DFT results

When HfNbO4 (P-4m2, No. 115) is calculated with MACE-MPA-0 (machine-learned potential), the formation energy per atom is -3.06 eV per atom.

When ordered InP0.25As0.75 (R3m, No. 160) is calculated with PET-OMat-S (machine-learned potential), the isotropic shear modulus μ (Hill approximation) is 27.05 GPa, the VRH-averaged elastic modulus E is 68.79 GPa, the stiffness matrix element C11 is 91.64 GPa, the stiffness matrix element C12 is 31.68 GPa, the stiffness matrix element C13 is 26.56 GPa and the stiffness matrix element C33 is 99.38 GPa.

We ran PBE+U on RbKNiF5 (Cmcm, No. 63) and found that its highest spin moment of any atom is 1.000 μ_B.

When a nanosheet of GeS (in-plane uniaxial ε = -0.8%, ⊥ shortest lattice translation) is calculated with HSE06@PBE, the calculated band gap Eg is 1.87 eV.

We ran GGA-PBE on Pt2Ni6GeSi7 (Pm) (-3% biaxial strain in the (001) plane) and found that its volume per atom is 12.9 A^3/atom.

We ran GGA-PBEsol on Ti3P-type Ta3Si ([001] axis strained uniaxially by +0.8%) and found that its electronic density of states near the Fermi level (within about 0.4 eV) is 0.584 states/eV per atom, its strain energy is 0.740 meV atom⁻¹ and its uniaxial stress σ (positive in tension) is 1.881 GPa.

When Ta2W2Mo (Fmm2, No. 42) ([001] axis strained uniaxially by -0.8%) is calculated with GGA-PBEsol, the electronic density of states near the Fermi level (within about 0.2 eV) is 0.547 states/eV per atom, the strain energy is 1.002 meV atom⁻¹ and the uniaxial stress σ (positive in tension) is -2.301 GPa.

When HfVW2Si4 (Pmm2) (on the lattice of HfTiW2Si4) is calculated with r²SCAN, the average distance from each atom to its closest neighbor is 2.574 Å and the V-site bond length averaged over the 12 nearest neighbours is 2.829 Å.

When Ag2GeTe3 (Cc, No. 9) is calculated with GGA-PBEsol, the formation energy per atom is -0.02 eV per atom.

We ran GGA-PBEsol on Hg2SSe (P3m1) (+2% uniaxial strain along [0001], other dimensions held) and found that its min. optical phonon freq. at Γ (imag. as negative) is 23.14 cm⁻¹.

When CoCO3 (R-3c) is calculated with GGA-PBE, the vt (polycrystal) is 3.489 km s⁻¹ and the Debye characteristic temperature from elastic data is 547.7 K.

When PdRu3Ge2Si2 (Pm, No. 6) (cell parameters taken from PdNi3Ge2Si2) is calculated with GGA-PBE, the electronic density of states near the Fermi level (within about 0.2 eV) is 0.640 states/eV per atom.

When Ti2MnIr (P4/mmm, No. 123) is calculated with GGA-PBE (remark: without LO-TO splitting), the maximum zone-center phonon frequency (no LO-TO splitting) is 380 cm⁻¹.

We ran optB88-vdW on CrPI (P-6m2, No. 187) (cell parameters taken from MoPI) and found that its electronic density of states near the Fermi level (within about 0.2 eV) is 0.734 states/eV per atom, its degree of spin polarisation around EF is 94.28 % and its highest spin moment of any atom is 3.995 μ_B.

We ran PET-OMat-S (machine-learned potential) on Fe3PtNi (P4mm, No. 99) ([001] axis strained uniaxially by +0.8%) and found that its strain energy is 0.210 meV atom⁻¹ and its uniaxial stress σ (positive in tension) is 0.663 GPa.

We ran GGA-PBE on ordered Cs3OBr0.5I0.5 (P4/mmm, No. 123) and found that its harmonic average of the effective mass of holes over crystal directions is 0.930 mₑ.

When Ta4MoC5 (R-3m) is calculated with GGA-PBEsol, the volume per atom is 10.8 A^3/atom.

When LiZn2O3 (C2/c, No. 15) is calculated with r²SCAN, the volume per atom is 9.1 A^3/atom.

When Ge2SiN4 (I-42d, No. 122) ((001) plane strained biaxially by -3.6%, remaining dimensions unchanged) is calculated with GGA-PBEsol, the strain energy is 44.01 meV atom⁻¹ and the avg. in-plane stress (+ = tension) is -17.96 GPa.

As measured, CsBr (Pm-3m) has a band gap of 7.3 eV. When NaCl-type CsBr is calculated with HSE, the calculated band gap Eg is 5.40 eV.

When LiMn2F7 (C2/c, No. 15) is calculated with PBE+U, the formation energy per atom is -2.87 eV per atom.

When ZnMn2O4 (Fddd, No. 70) is calculated with r²SCAN, the highest spin moment of any atom is 3.710 μ_B.

We ran GGA-PBEsol on Li6AsO5Cl (F-43m, No. 216) ((001) biaxial strain, ε = +2.25%) and found that its ρ is 2.548 g/cc, its average distance from each atom to its closest neighbor is 1.938 Å, its min. Li–1NN distance is 1.950 Å, its d_max from Li to its first coordination shell is 1.985 Å and its out-of-plane strain normal to (001) is -2.051 %.

We ran GGA-PBE on a nanosheet of ordered W0.5Mo0.5O3 (isotropic in-plane strain of +1.5%) (remark: doubtful) and found that its vacuum work function is 7.89 eV.

We ran GGA-PBE on HfZr2SiO8 (P-4m2, No. 115) and found that its average electron effective mass is 0.41 mₑ.

We ran GGA-PBEsol on RuNiGa2 (P4/mmm, No. 123) and found that its total density of states (TDOS) at EF is 0.348 states/eV per atom and its Fermi velocity averaged over the Fermi surface is 5.475 10⁵ m/s.

We ran PBE+U on LiLa4VO8 (Cmmm, No. 65) and found that its unit-cell parameter a is 5.461 Å, its b is 12.69 Å and its unit-cell parameter c is 5.475 Å.

When ordered GaAs0.5Sb0.5 (P3m1, No. 156) is calculated with GGA-PBE, the volume per atom is 26.9 A^3/atom.

When Mo2CoS4 (C2/m, No. 12) ((001) biaxial strain, ε = +1.5%) is calculated with revPBE, the electronic density of states near the Fermi level (within about 0.2 eV) is 0.529 states/eV per atom.

We ran r²SCAN+D3(BJ) on a nanosheet of CaCl2 and found that its ionisation energy is 8.58 eV.

We ran GGA-PBEsol on Ni2OS (P3m1) and found that its electronic density of states near the Fermi level (within about 0.2 eV) is 1.028 states/eV per atom and its Fermi velocity averaged over the Fermi surface is 2.856 10⁵ m/s.

We ran GGA-PBEsol on TaAl3 (Imm2) and found that its electronic density of states near the Fermi level (within about 0.2 eV) is 0.383 states/eV per atom and its Fermi velocity averaged over the Fermi surface is 6.613 10⁵ m/s.